Calculated properties

Crystal, Symmetry, Case, Method, Theoretical band gap [eV], experiment
Sr₂Sb₂O₂S₃, C2/m, -2.4% biaxial strain in the (001) plane, evGW0@r2SCAN, 2.0, "unstrained Sr2Sb2O2S3 (P21/c): band gap 2.44 eV (powder, diffuse reflectance)"
PdAl₂Se₄, I-42m, -, HSE06 hybrid DFT, 0.0, -
Cs2PbBr4, C2/m, -1% biaxial strain in the (010) plane, DFT (PBEsol), 2.7, -
NaAlVO4, I-4, -, r2SCAN+rVV10, 0.4, -
NaLi₂BiI₆, R3, -, DD-RSH-CAM+SOC, 2.9, -
GaAl₃P₂Sb₂, P-4m2, +1% uniaxial strain along [001], DSH, 1.6, -
OsGe, P2₁3, on the lattice of OsSi, SOGGA11-X, 2.6, -
Pb₂AlNbO₆, Fm-3m, +3.6% shear strain between [001] and [110], AM05, 2.3, -